Calculated properties

X2 phase O$_5$SiY$_2$ by r2SCAN+rVV10 => length of lattice vector a 14.404 angstrom, lattice constant b 6.694 angstrom, unit-cell parameter c 10.373 angstrom, angle β between lattice vectors a and c 122.24 ° [observed: a = 14.406, b = 6.728, c = 10.421 Å (diffraction, on the paper's own axes)]
monoclinic GeP by PBE+D3 => length of lattice vector a 14.461 angstrom, lattice constant b 3.674 angstrom, unit-cell parameter c 8.984 angstrom, angle β between lattice vectors a and c 97.44 ° [observed: a = 15.14, b = 3.638, c = 9.19 Å (on the paper's own axes)]
Au$_3$Hf (Pmmn) by r2SCAN => length of lattice vector a 4.819 angstrom, lattice constant b 6.062 angstrom, unit-cell parameter c 4.916 angstrom
MnP-type CoP by r2SCAN => length of lattice vector a 5.001 angstrom, unit-cell parameter c 5.544 angstrom [observed: a = 5.08, b = 3.28, c = 5.59 Å (powder X-ray diffraction, on the paper's own axes)]
SiU$_3$ (I4/mcm) by HSEsol => length of lattice vector a 5.983 angstrom, unit-cell parameter c 8.413 angstrom [observed: a = 6.033, c = 8.691 Å (tetragonal, X-ray diffraction)]
Cs$_2$Ge$_3$S$_8$Zn (P2$_1$/c) by r2SCAN0 (remark: it relaxed far from the starting structure) => length of lattice vector a 7.302 angstrom, lattice constant b 17.010 angstrom, unit-cell parameter c 15.686 angstrom, angle β between lattice vectors a and c 124.36 °
gamma-Ge3N4 (Fd-3m) by rVV10 => length of lattice vector a 8.385 angstrom [observed: a = 8.213 Å (γ, spinel)]
BiErO$_9$W$_2$ (Pnma) by LDA => length of lattice vector a 31.571 angstrom, lattice constant b 5.567 angstrom, unit-cell parameter c 3.861 angstrom [observed: a = 32.112, b = 5.64, c = 3.958 Å (293 K, diffraction, on the paper's own axes)]
fluorite CdF$_2$ by PBEsol => length of lattice vector a 5.383 angstrom [observed: a = 5.39 Å (cF12)]
AgCl$_6$Cs$_2$Sb double perovskite (Fm$\bar{3}$m) by PBE+D3 => length of lattice vector a 10.692 angstrom [observed: a = 10.701 Å (powder X-ray diffraction)]
Ba$_3$P$_4$S$_{16}$Tb$_2$ (Pbcn) by r2SCANh => length of lattice vector a 19.280 angstrom, lattice constant b 10.355 angstrom, unit-cell parameter c 12.718 angstrom [observed: a = 19.113, b = 10.261, c = 12.616 Å (293 K, diffraction, on the paper's own axes)]
LiNb$_3$O$_8$ (P2$_1$/c) by r2SCAN => length of lattice vector a 7.492 angstrom, lattice constant b 5.025 angstrom, unit-cell parameter c 15.329 angstrom, angle β between lattice vectors a and c 107.31 ° [observed: a = 7.459, b = 5.034, c = 15.27 Å (crystal structure determination, on the paper's own axes)]
Ni2Si (Pnma) by r2SCAN-L => length of lattice vector a 5.013 angstrom, lattice constant b 3.709 angstrom, unit-cell parameter c 7.031 angstrom [observed: a = 4.99, b = 3.72, c = 7.06 Å (diffraction, on the paper's own axes)]
MnP-type GeRh by MS2 => length of lattice vector a 5.658 angstrom, lattice constant b 3.222 angstrom, unit-cell parameter c 6.460 angstrom [observed: a = 5.704, b = 3.215, c = 6.504 Å (orthorhombic MnP-type, Pnma setting, single crystal X-ray diffraction, on the paper's own axes)]
eitelite C$_2$MgNa$_2$O$_6$ by RPBE => length of lattice vector a 5.063 angstrom, unit-cell parameter c 17.171 angstrom [observed: a = 4.942, c = 16.406 Å (diffraction)]
LaNi (Cmcm) by r2SCAN => length of lattice vector a 3.819 angstrom, lattice constant b 10.984 angstrom, unit-cell parameter c 4.332 angstrom [observed: a = 3.907, b = 10.81, c = 4.396 Å (on the paper's own axes)]